First-principles data

Calculations on CaY₂SnC (P4/mmm) with r2SCAN yield an Y 4d electron count per atom (filled states) of 2.0, a Sn 5s electron count per atom (filled states) of 1.5, an occupied Sn 5s band center relative to the Fermi level of -7.11 eV, a Sn 5p electron count per atom (filled states) of 3.6, an occupied Sn 5p band center relative to the Fermi level of -1.72 eV and a C 2p electron count per atom (filled states) of 3.6.
With r2SCAN+rVV10, we obtain for Cs₃Rb₂KAs₂ (P3m1) a mean net atomic charge of Cs from Bader analysis of 0.61 e, a mean net atomic charge of Rb from Bader analysis of 0.66 e, a mean net atomic charge of K from Bader analysis of 0.72 e and a mean net atomic charge of As from Bader analysis of -1.93 e.
With r2SCAN, we obtain for BaPdGe3 (Cmcm) an unscreened Drude plasma frequency ħω_p of 4.86 eV, a smallest principal value of unscreened ħω_p of 3.25 eV, a lowest volume plasmon energy Ep of 12.47 eV, a plasmonic FOM (−Re ε/Im ε) at 633 nm of 0.10, a solar-weighted absorptance of an optically thick sample of 39 % and a visible transmittance T_vis at a film thickness of 10 nm of 30 %.
With r2SCAN, we obtain for Rb3Na(CO3)2 (P-3m1) a DOS effective mass md* of the conduction band of 0.58 mₑ, an effective density of states at the conduction band edge at 300 K of 1.1e+19 cm^-3, a CB1–CB2 separation of 1.44 eV, a mh of 4.4 mₑ, a hole DOS mass mdh of 5.7 mₑ and a valence band effective density of states Nv at 300 K of 3.4e+20 cm^-3.
With r2SCAN+rVV10, we obtain for K6O3Cl (P21/m) a nearest-neighbour bond length d(K–O) of 2.53 Å and a nearest-neighbour bond length d(K–Cl) of 3.16 Å.
With r2SCAN+U+rVV10, we obtain for Li2TlMnBr6 (R-3) a spacing between the uppermost valence band and the next one of like spin of 0.13 eV.
With r2SCAN+rVV10, we obtain for RbKAg₂Br₄ (I222) an energy above the ground-state hull of 48 meV/atom, a cohesion energy of 2.92 eV/atom and a theoretical density of 4.35 g/cm3.
Calculations on CsRbHfBr₆ (P3̄1c) with r2SCAN+rVV10 yield an average Bader volume of Cs of 39.4 Å^3, an average Bader volume of Rb of 30.0 Å^3, an average Bader volume of Hf of 12.5 Å^3 and an average Bader volume of Br of 41.9 Å^3.
With r2SCAN, we obtain for Mg₄Rh₅In (P4/mmm) an unscreened Drude plasma frequency ħω_p of 6.03 eV, a smallest principal value of unscreened ħω_p of 5.08 eV, a lowest volume plasmon energy Ep of 15.31 eV, a plasmonic FOM (−Re ε/Im ε) at 633 nm of 0.40, a solar-weighted absorptance of an optically thick sample of 35 % and a visible transmittance T_vis at a film thickness of 10 nm of 33 %.
Calculations on CoNi₉Cu₂ (P4/mmm) with r2SCAN yield a net magnetic moment μ of 0.7 μB/atom.
With r2SCAN, we obtain for Ca3RuN3 (P63/m) a Ru 4d electron count per atom (filled states) of 6.5, an occupied Ru 4d band center relative to the Fermi level of -3.97 eV, a N 2p electron count per atom (filled states) of 4.4 and an occupied N 2p band center relative to the Fermi level of -3.76 eV.
Calculations on YBS₃O₁₂ (C2/c) with r2SCAN yield an average Bader volume of Y of 12.3 Å^3, an average Bader volume of B of 1.1 Å^3, an average Bader volume of S of 3.4 Å^3 and an average Bader volume of O of 14.9 Å^3.
Calculations on Sc₂MgCu₂ (P4/mbm) with r2SCAN yield a magnitude of the Mg quadrupole coupling constant of 8.68 MHz, a highest Mg NQR frequency of 2.60 MHz, an electric field gradient Vzz at Cu of 3.88 ×10²¹ V/m², an asymmetry parameter η of the Cu EFG tensor of 0.91, a magnitude of the Cu quadrupole coupling constant of 20.6 MHz and a highest Cu NQR frequency of 11.6 MHz.
Calculations on Rb3V2Br9 (P63/mmc) with r2SCAN+U+rVV10 yield an electric field gradient Vzz at V of 7.06 ×10²¹ V/m², an asymmetry parameter η of the V EFG tensor of 0.00, a magnitude of the V quadrupole coupling constant of 8.88 MHz and a highest V NQR frequency of 1.90 MHz.
With r2SCAN+rVV10, we obtain for RbNa₂SbCl₆ (R3) a me* (∥ ab) of 1.5 mₑ and a me* along c of 2.7 mₑ.
Calculations on CaTe (Pm-3m) with HSE06 yield a calculated smallest direct gap of 0.37 eV, a calculated energy gap including spin-orbit interaction of 0.36 eV and a calculated minimum direct band gap with spin-orbit coupling of 0.36 eV. When CaTe (Fm-3m) is measured, the optical gap is 4.1 eV.